crystal; space group; functional; atomic volume [Å3/atom]; lab value
rhombohedral CuIrBa₂; R3m; PBEsol; 33.4; -
tetragonal NiPdPt₃Fe₅; P4mm; r2SCAN; 13.4; -
W7Co6; R-3m; EAM (force field); 14.2; -
monoclinic Ga₃Tl₂Mg₃; C2/m; PBEsol; 21.2; -
monoclinic Pb₅Sn₃Ca₄Eu₂; C2; MACE-MPA-0 (machine-learned potential); 32.8; -
orthorhombic Zn₂MoTi₃; Cmmm; AM05; 15.1; -
tetragonal GaTaSc; P4/nmm; r2SCAN; 19.3; -
tetragonal Sc₄SiSe₃; I4/mmm; SevenNet-0 (machine-learned potential); 20.9; -
monoclinic Rh₂IrCoTi₂; P2/c; PBEsol; 13.5; -
monoclinic AuIrRh₂Mg₄; C2/m; PBEsol; 15.1; -
hexagonal GaCu₃Au₃; P6₃/m; r2SCAN; 14.7; -
monoclinic HgPbSeS; Pm; HSE06; 28.5; -
triclinic Cd₂MgTe₂Se; P1; HSE06; 32.4; -
tetragonal NiTa; P4/nmm; r2SCAN+rVV10; 14.1; -
rhombohedral Au₃RhCa₄; R-3m; MACE-MPA-0 (machine-learned potential); 23.1; -
monoclinic KO₃I; P2₁/m; PET-MAD-S 1.6 (machine-learned potential); 19.2; KO3I (P1): volume 17.76 Å³/atom (diffraction)